DFT results

[DFT-HSE06] IrAu3 in Pm-3m: density of states N(E) averaged over approximately EF ± 0.2 eV = 0.570 states/eV per atom
[DFT-HSE06] NbAg2 in Immm: cell volume per atom = 17.2 Å³ per atom
[DFT-PBEsol] KTiTe2 in R3m: formation energy from the elements = -0.83 eV per atom
[DFT-r2SCAN] ZnPb4SeTe4 in Imm2: density = 5.923 g cm⁻³, average nearest-neighbour interatomic distance = 2.955 Å, cell parameter a = 4.710 Å, cell parameter along the b axis = 4.720 Å, cell parameter along the c axis = 37.42 Å, ⟨d⟩ from the Pb site to its 4 NNs = 3.092 Å
[B3LYP] Ga3PAsSb in P3m1: calculated direct band gap = 0.618 eV
[HISS] Ni3Sn4 in C2/m: density of states N(E) averaged over approximately EF ± 0.2 eV = 0.287 states/eV per atom
[DFT (LDA)] PdPt2BiTe in P21/m: calculated band-gap energy = 0.00 eV
[DFT-PBEsol] TiW2Al2 in P4/mbm: formation energy from the elements = -0.03 eV per atom
[rev-vdW-DF2] Pt3S2Se2Te2 in P3m1, +1.5% uniaxial strain parallel to [11-20]: density of states N(E) averaged over approximately EF ± 0.2 eV = 0.332 states/eV per atom, strain energy = 1.704 meV/atom, σ_uniaxial (tensile > 0) = 1.738 GPa
[M06-SX] N in C2221: calculated direct band gap = 10.49 eV, 50th-percentile optical transition energy = 14.88 eV [measured: N2 (Pa-3): optical gap = 8.5 eV (film, 6 K, VUV absorption)]
[GFN1-xTB (tight binding)] 1T-NbSe2 in P-3m1: C13 = 62.27 GPa, C33 = 182.4 GPa, C44 = 39.90 GPa, Hill-averaged Poisson ratio = 0.323
[BEEF-vdW] RbLiGeF6 in P312: formation energy from the elements = -2.85 eV per atom